Simulation summary

At the r2SCAN level, RaSi (No. 63) shows a calculated band gap of 0.00 eV.
At the r2SCAN level, Dy$_2$Al$_3$Si$_2$ (No. 12) shows a volume of 18.9 Å³/atom. Experiment gives it a volume of 18.78 Å³/atom (diffraction).
According to r2SCAN, the (010) surface of Hf3Mn2Ga6 (Pmmn) has a surface energy of 1.61 J/m2.
At the r2SCAN with spin-orbit coupling level, orthorhombic BaSi$_2$ (temperature: 300, doping: 20) shows a conductivity mass with 10²⁰ electrons per cm³ at 300 K of 0.83 mₑ, a peak power factor with electrons at 300 K for 10 fs of 14.6 μW/(cm K²), a peak power factor with electrons at 300 K for 10 fs along the best axis of 25.9 μW/(cm K²), a conductivity mass with 10²⁰ holes per cm³ at 300 K of 0.80 mₑ, a peak power factor with holes at 300 K for 10 fs of 5.9 μW/(cm K²) and a peak power factor with holes at 300 K for 10 fs along the best axis of 13.6 μW/(cm K²).
At the r2SCAN+rVV10 level, the (011) surface of ordered GaSn$_{0.5}$Ge$_{0.5}$Se$_3$ (No. 43) shows a surface energy of 0.31 J/m2.
At the r2SCAN level, the (001) surface of Mn2GaGe (I4mm) shows a surface energy of 1.24 J/m2.
According to r2SCAN, Cu3Au-type MnNi$_3$ has a magnetic moment of 1.39 μB/atom. Experimentally, MnNi3 (Pm-3m) has a saturation moment per atom of 1.1 μB (Cu3Au type, 0 K, ordered state).
According to r2SCAN, the (112) surface of Y$_3$CdN (No. 74) has a surface energy of 1.44 J/m2.
According to r2SCAN, Ho$_4$BS$_3$ (No. 65) has a volume of 20.4 Å³/atom.
At the r2SCAN level, the (11-2) surface of Ca$_5$P$_8$ (No. 12) shows a surface energy of 0.81 J/m2.
According to r2SCAN+DMFT at 600 K with a fixed double counting, paramagnetic, full-Heusler Co$_2$MnSn has a paramagnet's gap by DMFT of 0.0 eV, a largest instantaneous local moment along one axis by DMFT of 3.69 μB and a paramagnet's largest lasting local moment along one axis by DMFT of 3.53 μB.
According to HSE06, MgAl$_2$GeN$_4$ (No. 31) has a volume of 11.0 Å³/atom.
At the r2SCAN level, SrCoSi$_3$ (No. 107) shows a volume of 16.8 Å³/atom.
According to r2SCAN, Co$_{13}$Pt$_3$ (No. 38) has a shear modulus of 94 GPa and a Young's modulus of 248 GPa.
According to HSE06, K$_2$AgAs (No. 63) has a calculated least direct gap of 1.88 eV, a density of 3.55 g/cm³ and an energy above competing phases of -37 meV/atom.
According to r2SCAN, the (103) surface of NaPd5Si2 (Immm) has a work function of 4.47 eV.
According to r2SCAN, the (114) surface of Co$_3$In$_2$Sn$_2$ (No. 71) has a work function of 4.38 eV.
According to r2SCAN, tetragonal PdO has a bulk modulus of 180 GPa.
At the r2SCAN+U level, BaEr$_2$CoO$_5$ (No. 71) shows a formation energy of -3.19 eV/atom.
According to HSEsol, AuInSe$_2$ (No. 121) has a magnetic moment of 0.00 μB/atom.
According to r2SCAN+rVV10, Mg2Si5N8 (Cc) has a shear modulus of 111 GPa and a Young's modulus of 273 GPa.
At the r2SCAN+U level, Li$_2$Cr$_4$Si$_4$O$_{13}$ (No. 2) shows a bulk modulus of 82 GPa.
At the r2SCAN level, CrIn$_4$ (No. 229) shows a density of 6.72 g/cm³, a cohesive energy of 2.61 eV/atom and a states at Fermi level of 0.44 per eV per atom.
At the r2SCAN level, the (001) surface of Sr$_3$Cu$_2$Sc$_2$O$_5$S$_2$ (No. 139) shows a surface energy of 0.74 J/m2.
At the r2SCAN+DMFT at 600 K with a fixed double counting level, Cu3Au-type Mn$_3$Ge (double counting: fixed, kelvin: 600) shows a magnetic ions' share of the states at the poorer edge of the gap by DMFT, taken as 0 if there is no gap or a wide band sets it of 0.00 %.
At the HSE06 level, BaSiF6 (R-3m) shows a calculated least direct gap of 10.16 eV.
At the r2SCAN level, LaCu3Ru4O12 (Im-3) shows a magnetic moment of 0.20 μB/atom.
According to r2SCAN+rVV10, ordered TlTe$_{0.5}$S$_{1.5}$ (No. 62) has a formation energy of -0.28 eV/atom.
At the r2SCANh level, LiSb$_3$O$_4$Cl$_2$ (No. 38) shows a volume of 16.4 Å³/atom.
At the r2SCAN+U level, Er$_2$Cu(SeO$_4$)$_2$(TeO$_3$)$_2$ (No. 2) shows a formation energy of -1.77 eV/atom.
According to r2SCAN, MgMo3S4 (P1) has a volume of 18.1 Å³/atom.
According to r2SCAN, Sr$_3$Ni$_3$Ga$_4$ (No. 160) has a shear modulus of 32 GPa and a Young's modulus of 82 GPa.